compound	space group	case	theory	remark	result	experiment
ordered Si0.125Ge0.875	P-43m	-	HSE	-	calculated electronic band gap 0.80 eV	-
Mn6GaPdN2	Fm-3m	-	LDA	-	net magnetization 0.16 μB per atom	-
3C-SiC	F-43m	+1.5% biaxial strain in the (001) plane	r²SCAN	-	directionally averaged hole effective mass (harmonic mean) 0.494 m_e; total energy per atom referenced to zero strain 5.909 meV per atom; mean biaxial stress (tension positive) 6.546 GPa	unstrained SiC (3C, F-43m): hole mass 0.45 m_e
CsLi3Gd2Te5	Cmcm	-	PBE+U	-	E_form -1.46 eV/atom	-
CaEuTi2O6	I-42m	-	MACE-MPA-0 (machine-learned potential)	-	E_form -3.29 eV/atom	-
ordered Si0.5Ge0.25Sn0.25	P3m1	-	r²SCAN	-	E_form 0.16 eV/atom	-
MnCr2O4	F-43m	-2% biaxial strain in the (001) plane	rigid-ion Morse (force field)	-	total energy per atom referenced to zero strain 4.992 meV per atom; mean biaxial stress (tension positive) -3.732 GPa	-
ordered Sn0.5Si0.5O2	Pmn2_1	Pm-ordered, unlike-pair fraction 33%	GGA-PBEsol	-	unit-cell parameter a 2.961 Å; unit cell dimension b 9.099 Å; lattice constant c 4.427 Å; density ρ 5.868 g/cc; average distance from each atom to its closest neighbor 1.860 Å	-
cubic CaTiO3	Pm-3m	+2% biaxial strain in the (001) plane, other dimensions held	GGA-PBE	-	total energy per atom referenced to zero strain 11.45 meV per atom; mean biaxial stress (tension positive) 7.696 GPa	-
Ga2InSb3	P3m1	-	PET-MAD-S 1.6 (machine-learned potential)	-	E_form -0.22 eV/atom	-
PbMoCSn	P3m1	-	PET-OMat-S (machine-learned potential)	-	elastic constant C11 82.06 GPa; elastic constant C12 57.30 GPa; elastic constant C13 28.11 GPa; elastic constant C33 48.89 GPa; elastic constant C44 -8.29 GPa	-
B2 ScRu	Pm-3m	+1.5% uniaxial strain along [110]	SevenNet-l3i5 (machine-learned potential)	-	V/N 16.7 A^3/atom	unstrained ScRu (Pm-3m): volume 16.43 Å³/atom (diffraction)
Ta2Al3C4	P6_3/mmc	-	PET-OMAD-S (machine-learned potential)	-	elastic constant C44 169.3 GPa; VRH Poisson's ratio 0.223; polycrystalline longitudinal sound velocity 7.046 km s⁻¹; polycrystalline shear wave velocity 4.208 km s⁻¹; θ_D^el 623.0 K	-
GaSbSe2Te	-	nanosheet, +4.5% in-plane biaxial strain	HSE06@PBE	-	calculated electronic band gap 0.47 eV	-
Sc2BiAlO6	R3	-	GGA-PBEsol	-	V/N 11.5 A^3/atom	-
AuCuSn2	Pmma	+3% uniaxial strain along [010]	r²SCAN	-	N(E) within ~0.2 eV of E_F 0.351 states/eV per atom	-
Sc2ZrN2S2	P-6m2	on the lattice of Lu2ZrN2S2	GGA-PBE	-	calculated minimum vertical band gap 0.808 eV	-
BaSrTiSnO6	F-43m	under biaxial strain of -3% in the (001) plane	HSE06+D3(BJ)-ATM	-	calculated electronic band gap 5.11 eV	-
NbMo3S8	P-6m2	under biaxial strain of +1.5% in the (0001) plane	GFN1-xTB (tight binding)	doubtful: it relaxed to a cell whose proportions differ from the given one's by over 8%	calculated electronic band gap 0.00 eV	-
Ti3SeS2	P-6m2	under uniaxial strain of -1% in the [0001] direction	GFN1-xTB (tight binding)	-	V/N 16.5 A^3/atom	-
NiSe	F-43m	-	r²SCAN	without LO-TO splitting	highest optical phonon frequency at Γ 262 cm^-1	-
InAlNSb	P3m1	-	PET-OMAD-S (machine-learned potential)	-	E_form -0.01 eV/atom	-
Cd3S2Te	P3m1	-	PBE0	-	calculated minimum vertical band gap 1.264 eV	-
HfTiWSi6	P2	-	r²SCAN	-	N(E) within ~0.2 eV of E_F 0.232 states/eV per atom	-